Computed values

Formula & Space group & Theory & Average volume per atom [A^3/atom] & experimental value \\
\hline
tetragonal sodium dihydrogen phosphide (NaPH2) & I-4 & r2SCAN & 20 & - \\
K2NaBiO4 & P2/c & r2SCAN & 15 & - \\
brannerite-type zinc metavanadate & C2/m & r2SCAN & 11 & ZnV2O6 (C2): volume = 11.07 Å³/atom (diffraction) \\
tetragonal NaW2O6 & I4mm & r²SCAN+U & 13 & - \\
rhombohedral gadolinium oxyhydride (GdHO) & R-3m & r2SCAN & 13 & - \\
tetragonal BeSiO3 & I-42d & HSE06 & 10 & - \\
Na2EuPt3P3 & P-62m & r²SCAN+rVV10 & 20 & - \\
cubic Ti3Ge & Pm-3m & r2SCAN & 16 & - \\
TlTmTe2 & R-3m & PBE & 35 & - \\
orthorhombic Sr2SnTe3 & Pmn21 & r²SCAN+rVV10 & 36 & - \\
rhombohedral Cs2KCr3F12 & R-3m & r2SCAN & 16 & - \\
monoclinic Nb2I7Cl & Cc & r²SCAN+D4 & 36 & - \\
triclinic CsHgSF & P-1 & HSE06 & 33 & - \\
baddeleyite-type NbON & P21/c & PBE & 11 & volume = 10.65 Å³/atom (diffraction) \\
Ce3InN & Pm-3m & r2SCAN & 25 & - \\
rhombohedral MnUF6 & R-3 & r²SCAN+rVV10 & 15 & - \\
triclinic K3RuO4 & P-1 & r2SCAN & 17 & - \\
tetragonal Rb2VOF4 & P4mm & r2SCAN & 19 & - \\
orthorhombic manganese selenite (MnSeO3) & Pnma & r2SCAN & 12 & volume = 12.33 Å³/atom (diffraction) \\
trigonal Rb2CuMoCl6 & P-3m1 & r²SCAN+U & 26 & - \\
monoclinic Sc3CNHCl & P2/m & r²SCAN+rVV10 & 13 & - \\
trigonal Hf(HPO3)2 & P-3 & r²SCAN+rVV10 & 12 & - \\
rhombohedral Ti2B5 & R-3m & r2SCAN & 8 & - \\
tetragonal Ba2CuTeO6 & - & PBE & 14 & volume = 13.50 Å³/atom (diffraction) \\
rhombohedral GdCr4O12 & R3 & r²SCAN+U & 16 & - \\
CaLu2Te4 & C2/m & r²SCAN+rVV10 & 34 & - \\
orthorhombic SnTaS3 & Pnma & r²SCAN+rVV10 & 22 & - \\
hexagonal TiMo2N3 & P63/mmc & PBE & 10 & - \\
tetragonal Ca2C3 & I4/mmm & r2SCAN & 15 & - \\
tetragonal Ti4Ni4Be2Si5 & I4/mmm & r2SCAN & 12 & - \\
orthorhombic KNaFeO(PO4) & Pbcn & r2SCAN & 13 & - \\
Na3Al3Sb4 & I-43d & r2SCAN & 25 & - \\